Mn6ZnGaSn4 (P6/mmm); r²SCAN (remark: doubtful; without LO-TO splitting); highest optical phonon frequency at Γ 303 cm^-1
SrAl2O4 (P6322), keeping the BaAl2O4 lattice; r²SCAN (remark: without LO-TO splitting); highest optical phonon frequency at Γ 967 cm^-1
ScNbO4 (Cmc21), biaxially strained by +2.4% in the (001) plane, cell otherwise fixed; r²SCAN (remark: without LO-TO splitting); highest optical phonon frequency at Γ 934 cm^-1
CsK2I3 (P-3m1); DFT-LDA (remark: without LO-TO splitting); highest optical phonon frequency at Γ 143 cm^-1
Cu4Sn (I4/m), (001) in-plane biaxial strain of -1.6%; GGA-PBEsol (remark: without LO-TO splitting); highest optical phonon frequency at Γ 210 cm^-1
CaZnPtGe2 (I-4m2); GGA-PBEsol (remark: without LO-TO splitting); highest optical phonon frequency at Γ 252 cm^-1
RbNiAsF6 (P3); r²SCAN (remark: without LO-TO splitting); highest optical phonon frequency at Γ 508 cm^-1
NaMgBi (F-43m); PET-OMAD-S+D3(BJ) (machine-learned potential) (remark: without LO-TO splitting); highest optical phonon frequency at Γ 200 cm^-1
BaC2 (C2/m), keeping the CaC2 lattice; r²SCAN (remark: doubtful: a control may not isolate what it is meant to, or may not be quite as described; without LO-TO splitting); highest optical phonon frequency at Γ 1996 cm^-1 [lab value: unstrained BaC2 (I4/mmm): highest zone-centre phonon 1831 cm⁻¹ (powder, Raman)]
Ti2InC MAX phase, under uniaxial strain of -1.5% in the [0001] direction; GGA-PBEsol (remark: without LO-TO splitting); highest optical phonon frequency at Γ 651 cm^-1
InGaPSb (P3m1), +4.5% shear strain between [0001] and [1-100]; MACE-MPA-0 (machine-learned potential) (remark: without LO-TO splitting); highest optical phonon frequency at Γ 316 cm^-1
In2Ga2As3Sb (P3m1), (0001) in-plane biaxial strain of -1%; r²SCAN (remark: without LO-TO splitting); highest optical phonon frequency at Γ 252 cm^-1
NiCu3In2 (P-3m1); GGA-PBEsol (remark: without LO-TO splitting); highest optical phonon frequency at Γ 201 cm^-1
Na3Ag3Sb2 (R-3m); GGA-PBEsol (remark: without LO-TO splitting); highest optical phonon frequency at Γ 224 cm^-1
MgAg2Cu (I4/mmm), biaxially strained by +2.4% in the (110) plane, cell otherwise fixed; HSE (remark: without LO-TO splitting); highest optical phonon frequency at Γ 228 cm^-1
K2Li4LaAcAs4 (C2/m), (001) in-plane biaxial strain of +1%; GGA-PBEsol (remark: without LO-TO splitting); highest optical phonon frequency at Γ 386 cm^-1
NaCuInGaTe4 (I-4), keeping the AgCuInGaTe4 lattice; r²SCAN (remark: without LO-TO splitting); highest optical phonon frequency at Γ 223 cm^-1
CaLa2CrO6 (R-3); r²SCAN (remark: doubtful: the run may have ended in a false, metastable or unconverged electronic or spin state; without LO-TO splitting); highest optical phonon frequency at Γ 690 cm^-1
ScGe (Cmcm); PET-MAD-S 1.6 (machine-learned potential) (remark: without LO-TO splitting); highest optical phonon frequency at Γ 262 cm^-1
Ga3Al2PAs4 (R3m), under uniaxial strain of -2.4% in the [11-20] direction; PBEsol0 (remark: without LO-TO splitting); highest optical phonon frequency at Γ 401 cm^-1
MgTiAuPt (F-43m); MACE-MPA-0 (machine-learned potential) (remark: without LO-TO splitting); highest optical phonon frequency at Γ 266 cm^-1
Ba4PtP (P2/m), +1% biaxial strain in the (010) plane; MACE-MPA-0 (machine-learned potential) (remark: without LO-TO splitting); highest optical phonon frequency at Γ 186 cm^-1
RhPt2 (Immm); GGA-PBEsol (remark: without LO-TO splitting); highest optical phonon frequency at Γ 190 cm^-1
SbNS2Cl6 (Immm), at 1.5 GPa; PBEsol+D3 (remark: without LO-TO splitting); highest optical phonon frequency at Γ 1519 cm^-1